First-principles data

Compound  Space group  Case  Functional  Remark  Result  experiment
Ag1 Li1 O6 Ta2  R3, rhombohedral  -1.5% biaxial strain in the (0001) plane  HSE06@PBE  -  calculated lowest direct band-gap energy E_dir 4.115 eV  -
PbZrO3  P4mm  -0.75% biaxial strain in the (001) plane  GGA-PBE  -  strain perpendicular to the (001) plane 1.048 %  -
B1 N1 P1 Ru1  P-6m2, hexagonal  -  rev-vdW-DF2  -  E_f 0.3 eV atom⁻¹  -
Mo1 N2 Zr1  R-3m, rhombohedral  -  GGA-PBEsol  doubtful: it includes the strain energy of another functional's geometry  E_f -1.1 eV atom⁻¹  -
In2 Lu1 Tm1  Fm-3m, cubic  -  LDA (VWN)  -  net magnetization 0.3 Bohr magnetons per atom  -
hexagonal La2O3  -  +1% uniaxial strain along [0001]  SevenNet-l3i5+D3(BJ) (machine-learned potential)  -  total energy per atom referenced to zero strain 0.448 meV atom⁻¹; stress along the uniaxial loading direction (positive for tension) 0.889 GPa  -
Ge1 Hf1 O8 Si2  Imm2, orthorhombic  at 5 GPa  AM05  -  calculated lowest direct band-gap energy E_dir 2.673 eV  -
L12 NbRu3  Pm-3m, cubic  -  GGA-PBE  -  cell volume per atom 15 Å³ per atom  -
Ge1 Si5  P3m1, trigonal  +2.25% biaxial strain in the (0001) plane  Tersoff (force field)  -  total energy per atom referenced to zero strain 13.07 meV atom⁻¹; average in-plane stress (tensile positive) 4.421 GPa  -
In1 Nb1 O6 Sn2  P4/mmm, tetragonal  on the lattice of InPb2NbO6  GGA-PBEsol  doubtful  electron band mass 0.44 m_0  -
GaAlO3  R3c  -1.6% biaxial strain in the (0001) plane  HSE06@PBE  -  calculated lowest direct band-gap energy E_dir 5.609 eV  GaAlO3 (alloy, R-3c): band gap = 6.45 eV (film, XPS energy-loss onset)
C1 Ge1 Si2  P3m1, trigonal  -  LDA  -  cell volume per atom 15 Å³ per atom  -
theta-Al2Cu  I4/mcm, tetragonal  at 9 GPa  GGA-PBEsol  -  a 5.858 Å; lattice parameter c 4.716 Å; density ρ 4.823 g/cm^3; average distance from each atom to its closest neighbor 2.453 Å; d_min(Cu–first shell) 2.358 Å; longest Cu–X distance (X = first-shell neighbor) 2.501 Å  Al2Cu (θ, tetragonal, I4/mcm) at ambient pressure: density = 4.34 g/cm³; Al2Cu (C16, I4/mcm) at ambient pressure: a = 6.05, c = 4.87 Å (stable form)
Hf2 S7 Se1 Ti2  Cm, monoclinic  -  PET-MAD-S 1.6 (machine-learned potential)  -  bulk modulus B_0 47 GPa  -
Pt3 Se8 Ti1  C2/m, monoclinic  -1.2% biaxial strain in the (100) plane  r2SCAN+D3(BJ)  -  average DOS within approximately ±0.4 eV of the Fermi level 0.234 states/eV per atom; total energy per atom referenced to zero strain 2.268 meV atom⁻¹; average in-plane stress (tensile positive) -1.560 GPa  -
Al1 As1 In1 Sb1  Pmm2, orthorhombic  -  GGA-PBEsol  -  longest In–X distance (X = first-shell neighbor) 2.774 Å  -
PbGa2O4  Cc  +0.75% biaxial strain in the (001) plane  GGA-PBE  -  calculated lowest direct band-gap energy E_dir 3.524 eV  -
Hf1 O6 Sn1 Zn2  R3, rhombohedral  -0.8% biaxial strain in the (11-20) plane  GGA-PBEsol  -  total energy per atom referenced to zero strain 1.476 meV atom⁻¹; average in-plane stress (tensile positive) -2.368 GPa  -
KLaZr2Se6  P4/mmm  at 6 GPa  GGA-PBEsol  -  a 5.022 Å; lattice parameter c 10.10 Å; density ρ 5.438 g/cm^3; average distance from each atom to its closest neighbor 2.709 Å; d_min(K–first shell) 3.551 Å; longest K–X distance (X = first-shell neighbor) 3.828 Å  -
Os1 P1 Ti1  P-62m, hexagonal  -3% biaxial strain in the (10-10) plane, other dimensions held  GGA-PBEsol  doubtful: the average over energy may be far from the value at the Fermi level itself, and can even change the other way  average DOS within approximately ±0.2 eV of the Fermi level 0.688 states/eV per atom  -
Ag1 Cr1 F6 Mn1  P321, trigonal  -  r²SCAN  -  maximum site-projected spin moment 4.610 μ_B  -
Ba3 O9 Sn1 Ti2  Cmmm, orthorhombic  at 2.5 GPa  GGA-PBE  -  cell volume per atom 13 Å³ per atom  -
Ba1 O6 Pb1 Zr2  Amm2, orthorhombic  -  GGA-PBE  -  cell volume per atom 15 Å³ per atom  -
Co1 F4 Mg1  Cmmm, orthorhombic  -  PBEsol+U  -  directionally averaged hole effective mass (harmonic mean) 5.657 m_0; maximum site-projected spin moment 2.813 μ_B  -
MnNb2O6  P42/mnm  +1.6% uniaxial strain along [110]  GGA-PBE  -  maximum site-projected spin moment 4.579 μ_B  -
Ga1 In2 N4 Y1  Pm, monoclinic  +2% uniaxial strain along [001]  LDA  -  calculated energy band gap 0.6 eV  -
TiPtNi2Si4  Pm  -  r²SCAN  doubtful: the average over energy may be far from the value at the Fermi level itself, and can even change the other way  average DOS within approximately ±0.2 eV of the Fermi level 0.533 states/eV per atom  -
As1 Na1 Zn1  P4/nmm, tetragonal  +2.25% biaxial strain in the (001) plane, other dimensions held  LDA  without LO-TO splitting  maximum zone-center phonon frequency (no LO-TO splitting) 238 1/cm  -
CsBr  Fm-3m  on the lattice of CsI  GGA-PBEsol  -  average ε_∞ 2.397; long-wavelength refractive index n_∞ averaged over polarisation directions 1.548; n_e − n_o 0.000  unstrained CsBr (Pm-3m): electronic permittivity = 2.78 (square of refractive index), refractive index = 1.662 (single crystal)
Ag1 Br8 In2 Rb1  P-1, triclinic  at 4 GPa  GLLB-SC  -  electron band mass 0.40 m_0  -
Br2 I1 Pb1 Rb1  P4/mmm, tetragonal  -  MS2  doubtful: it includes the strain energy of another functional's geometry  E_f -1.3 eV atom⁻¹  -
Te1 Zn1  -  -4.5% uniaxial strain along [110], other dimensions held  GGA-PBE  doubtful  low-frequency dielectric constant 11  unstrained Te1 Zn1 (F-43m): static permittivity = 10.1 (300 K)